{"compound": "hexagonal InY2RbS4", "space_group": "P-6m2", "system": "+1% equibiaxial strain in (11-20)", "method": "PBEsol", "E_strained − E_unstrained [meV atom⁻¹]": 1.490, "avg. in-plane stress (+ = tension) [GPa]": 0.931}
{"compound": "cubic InTaF6", "space_group": "Fm-3m", "method": "r2SCAN", "mh* (harmonic average over directions) [m_e]": 1.207}
{"compound": "orthorhombic BiIn4Cu2SbTe4", "space_group": "C222", "method": "PBEsol", "frequency of the lowest Γ-point optical mode (negative values denote imaginary frequencies) [cm⁻¹]": 27.74}
{"compound": "α-GeSe", "space_group": "Pnma", "system": "-0.5% biaxial strain in the (001) plane", "experiment": "unstrained GeSe (Pnma): volume 22.91 Å³/atom (diffraction)", "method": "r2SCAN+rVV10", "average volume per atom [Å^3/atom]": 23.6}